First-principles data

monoclinic Sr2NbN3 [C2/c] was studied in DSH, where its theoretical widest gap near the Fermi level equals 3.990 eV and its theoretical gap between filled and empty levels equals 3.990 eV.
A neutral missing Sc atom (site 4 of 5) in monoclinic YSc5AlN7 [Cm] (42-atom cell) was studied in HSE, where its theoretical widest gap near the Fermi level equals 1.478 eV and its theoretical gap between filled and empty levels equals 0.000 eV.
orthorhombic Rb2Ag2HfS4 [C222] was studied in RS-DDH, where its theoretical widest gap near the Fermi level equals 3.493 eV and its theoretical gap between filled and empty levels equals 3.493 eV.
A sheet of SiBiTe3 was studied in HSE, where its theoretical widest gap near the Fermi level equals 2.046 eV and its theoretical gap between filled and empty levels equals 2.046 eV.
Experiment gives undoped CaMoO4 (I41/a) a band gap of 3.87 eV (powder, optical band gap). Within GGA-PBEsol, Mo-site Ga in scheelite-type CaMoO4 (1 in 4) (remark: doubtful: it relaxed to a cell whose proportions differ from the given one's by over 8%) is found to have a theoretical widest gap near the Fermi level of 2.755 eV and a theoretical gap between filled and empty levels of 0.000 eV.
A neutral missing In atom in monoclinic Li2In2STe3 [C2] (32-atom cell) was studied in HSE, where its theoretical widest gap near the Fermi level equals 1.070 eV, its theoretical gap between filled and empty levels equals 1.070 eV, its net spin moment of the cell equals 1 μB and its largest spin moment on one atom equals 0.295 μB.
Within PBEsol0, monoclinic MgCd5S4Te2 [Cm] is found to have a theoretical widest gap near the Fermi level of 2.304 eV and a theoretical gap between filled and empty levels of 2.304 eV.
Within HSE, a neutral Sb-on-In antisite defect (next to 4 Sb) in triclinic In3Al4As4Sb3 [P1] (42-atom cell) is found to have a theoretical widest gap near the Fermi level of 0.413 eV.